PBE+D3(BJ) predicts that CuNaO (I4/mmm) has a volume of 14.9 Å³ per atom. In the lab, it shows a volume of 15.27 Å³/atom (diffraction).
PET-OMat-S (machine-learned potential) predicts that Mo2VN3 (P-6m2) (biaxial ε_∥ = +0.8%, (11-20) plane) has a volume of 9.7 Å³ per atom.
DFT-r2SCAN predicts that AlGaInN3 (P3m1) (biaxial ε_∥ = -1.5%, (0001) plane) has a theoretical band gap of 1.08 eV.
DFT-PBE predicts that Ta2Nb2C3Si (R3m) has a density of states within about 0.2 eV of the Fermi level of 0.521 states/eV per atom.
DFT (LDA) predicts that CdCaO2 (P4/mmm) (biaxial ε_∥ = +3.6%, (001) plane) has an energy relative to the unstrained cell of 24.45 meV/atom and a mean in-plane stress, positive in tension of 7.955 GPa.
AM05 gives Sc2GeSiO7 (Cm) a theoretical smallest direct gap of 4.490 eV.
DFT-PBE gives an ultrathin sheet of Ge2PBr (+1.2% in-plane biaxial strain) an electron affinity of 4.48 eV.
SCAN gives BaK3Se2Cl (P4/mmm) (remark: doubtful: it includes the strain energy of another functional's geometry) an energy of formation of -1.74 eV per atom.
rSCAN gives CoB (Pnma) (-2.4% uniaxial strain along [010]) a theoretical band gap of 0.00 eV. In the lab, unstrained CoB (Pnma) shows a band gap of 0 eV (a metal, no gap).
DFT-PBEsol gives ZrNbBa2O6 (P4/mmm) a volume of 14.2 Å³ per atom.
DFT-PBE gives AgLiH2 (R-3m) a mean electron mass of 0.04 electron masses.
DFT-PBEsol predicts that TiPbO3 (Amm2) has a volume of 12.3 Å³ per atom. As measured, TiPbO3 (P4mm) has a volume of 12.62 Å³/atom (298 K, diffraction).
DFT-PBE gives SnLi2BaSe4 (I-4) a volume of 29.8 Å³ per atom.
SCAN predicts that MgGeO3 (R-3) (in the MnGeO3 lattice) has a theoretical band gap of 4.10 eV. Experimentally, unstrained MgGeO3 (Pbca) has an optical gap of 5.68 eV (polycrystal, 295 K, diffuse reflectance).
WC predicts that fluorite-type CoSi2 (+1.6% biaxial strain in (001), no Poisson relaxation) has a theoretical band gap of 0.00 eV.
SCAN predicts that AgCo (P63/mmc) (moments aligned ferromagnetically) has a density of states within about 0.4 eV of the Fermi level of 0.590 states/eV per atom, a spin polarisation near the Fermi level of -54.60 % and a largest spin moment on one atom of 2.056 μB.
DFT-PBE gives α-MoSi2 (I4/mmm) (-0.75% biaxial strain in the (110) plane) a volume of 13.4 Å³ per atom. Experimentally, unstrained MoSi2 (I4/mmm) has a volume of 13.42 Å³/atom (diffraction).
DFT-r2SCAN gives GaAuTe2 (C2/m) a lattice constant a of 7.104 Å, a lattice constant b of 4.116 Å, a lattice constant c of 7.074 Å, a density of 8.903 g/cm³, a mean distance to the nearest neighbour of 2.894 Å and a β of the conventional cell of 109.7 °.
DFT-PBEsol predicts that rutile-type RuO2 has a density of states within about 0.2 eV of the Fermi level of 0.545 states/eV per atom.
DFT-PBEsol gives MnVO4 (Cmmm) a net moment of 0.49 μB per atom.
DFT-PBEsol predicts that PbCu6Sb (P4/mmm) (in the Ni6PbSb lattice) has a theoretical band gap of 0.00 eV.
DFT-PBEsol predicts that Sn2Zn3Pt3 (Pmm2) (biaxial ε_∥ = -1%, (010) plane) (remark: doubtful) has an energy relative to the unstrained cell of 1.906 meV/atom.
DFT-PBE gives In2SrBaO5 (Cc) (under uniaxial strain of +1.5% in the [100] direction) a longest distance from In to its first shell of neighbours of 2.393 Å and a mean transverse strain of -0.498 %.
DFT-PBEsol gives Mn4CdP4S (I4/mmm) a density of states within about 0.2 eV of the Fermi level of 0.643 states/eV per atom, a spin polarisation near the Fermi level of -39.49 % and a largest spin moment on one atom of 2.965 μB.
DFT-PBE gives NiAs2O6 (P-31m) a net moment of 0.22 μB per atom.
DFT (LDA) predicts that BiNaRb2Cl6 (P4/mmm) (biaxial ε_∥ = -1%, (001) plane) has a volume of 29.9 Å³ per atom.
MACE-MPA-0 (machine-learned potential) predicts that Na6AsPSe8 (P-4) (-1.5% biaxial strain in the (001) plane) (remark: doubtful) has a volume of 25.4 Å³ per atom.
DFT-PBEsol gives MnCo (Cmmm) (under 6 GPa) a net moment of 1.53 μB per atom.
DFT (LDA) gives FeBNP (P-6m2) (remark: not the ground state) a density of states within about 0.2 eV of the Fermi level of 0.603 states/eV per atom, a mean Fermi velocity of 2.788 10⁵ m/s, a spin polarisation near the Fermi level of 36.61 % and a largest spin moment on one atom of 1.032 μB.
DFT-r2SCAN gives Sr3Hf2RuO9 (P4/mmm) (on the lattice of Sr3Ti2RuO9) a theoretical band gap of 0.00 eV.
HSEsol predicts that ordered SnS0.25Se0.75 (Pm) (ε = +2% along [001], all other strain components zero) has a theoretical smallest direct gap of 1.257 eV. Measurements on unstrained SnS0.25Se0.75 (alloy, Pnma) find a band gap of 0.94 eV (300 K).
PET-OMat-S (machine-learned potential) gives Pb2Sn6SSe5Te2 (Pm) (remark: without LO-TO splitting) a top optical phonon of 233 cm⁻¹.